Simulation summary

formula; symmetry; system; functional; remark; result; lab value
Cr2Fe3NiPt2; Pm; -; r2SCAN; -; cell volume per atom 13.0 Å3/atom; -
Mn4CuAu; P4/mmm; -; r2SCAN; -; calculated E_gap 0.00 eV; -
BaRu2Sb2; I4/mmm; -; r2SCAN+rVV10; -; formation energy -0.52 eV/atom; -
Cs3TlF6; R-3; -; r2SCAN; -; magnetic moment 0.00 μB per atom; -
EuPtSi2; Cmcm; -; r2SCAN; -; "shear modulus 53 GPa; modulus of elasticity 137 GPa"; -
Lu2Se3; Fddd; -; r2SCAN; -; "density 7.21 g/cc; cohesive energy 5.34 eV/atom"; -
CaC2-type LuC2; I4/mmm; -; r2SCAN; -; cell volume per atom 12.7 Å3/atom; -
Hf2Br6Cl; C2; -; r2SCAN+rVV10; -; magnetic moment 0.00 μB per atom; -
PbI2; P21/c; -; HSE06; -; calculated E_gap 2.86 eV; PbI2 (hexagonal, P-3m1): band gap = 2.32 eV (298 K)
Ga4AlAs5; I-4; -; HSE06; -; calculated E_gap 1.66 eV; Al0.2Ga0.8As (alloy, F-43m): band gap = 1.76 eV (film, low temperature, -400 mV bias, photocurrent onset)
Eu7O7Br4; R3m; -; PBE; -; "density 6.45 g/cc; energy above the lowest-energy combination of other phases 47 meV/atom; cohesive energy 4.96 eV/atom; DOS at E_F 2.52 per eV per atom"; -
Mn4CuBi4; P-3m1; -; r2SCAN+rVV10; -; "largest atomic magnetic moment 4.17 μ_B; net magnetization 0.94 T; abs(P(E_F)) 15 %; E(lowest non-FM order) − E(FM) 38.7 meV per magnetic atom"; -
GaNbO4; Pnc2; -; r2SCAN; -; "density 5.90 g/cc; energy above the lowest-energy combination of other phases 22 meV/atom; cohesive energy 5.98 eV/atom"; -
Cs2KTlBr6; Fm-3m; -; r2SCAN+rVV10; -; formation energy -1.47 eV/atom; -
SrCo4O8; C2/m; -; r2SCAN+U; -; "density 4.68 g/cc; energy above the lowest-energy combination of other phases 29 meV/atom"; -
RbSnI3; P213; -; r2SCAN+rVV10; -; formation energy -0.95 eV/atom; -
GdNiP; P-6m2; -; r2SCAN; -; "shear modulus 66 GPa; modulus of elasticity 168 GPa"; -
RbLaTiO4; P4/nmm; -; r2SCAN; -; cell volume per atom 14.8 Å3/atom; -
NbZnGa2; I4/mmm; -; r2SCAN; -; magnetic moment 0.00 μB per atom; -
NiMn2Cl6; Pnnm; -; r2SCAN+U; -; calculated smallest direct gap 2.40 eV; -
K2S2O7; P1; -; PBE; -; cell volume per atom 17.7 Å3/atom; K2S2O7 (C2/c): volume = 14.95 Å³/atom (diffraction)
CsSbF6; F-43m; -; PBE0; -; cell volume per atom 26.3 Å3/atom; CsSbF6 (R-3): volume = 18.62 Å³/atom (diffraction)
Rb2NaTlF6; Fm-3m; -; DD-r2SCANH with spin-orbit coupling; -; calculated E_gap 8.95 eV; -
Cr3Co2GeN; Fd-3m; -; LDA; -; cell volume per atom 10.0 Å3/atom; -
Na2Mn3C9Cl8; P-3m1; -; r2SCAN+rVV10; the magnetic order is undecided; "largest atomic magnetic moment 4.42 μ_B; net magnetization 0.15 T; E(lowest non-FM order) − E(FM) -2 meV per magnetic atom"; -
YCu5S4; C2/c; -; PBE; -; magnetic moment 0.00 μB per atom; -
RhSbO4; Cmmm; spin-paired calculation; r2SCAN; -; formation energy -1.27 eV/atom; -
ScTiTaB6; P-6m2; -; PBE; -; "density 6.83 g/cc; energy above the lowest-energy combination of other phases -73 meV/atom; cohesive energy 7.06 eV/atom; DOS at E_F 0.11 per eV per atom"; -
Hf6SnSi2; P-6; no spin; r2SCAN; -; cell volume per atom 19.9 Å3/atom; -
NaAg3Bi2O6; C2/c; -; r2SCAN; -; magnetic moment 0.00 μB per atom; -
Cu4CrBr6Cl; F-43m; -; r2SCAN+U; -; formation energy -0.56 eV/atom; -
KLaSiS4; P21; -; r2SCAN+rVV10; -; calculated E_gap 3.06 eV; -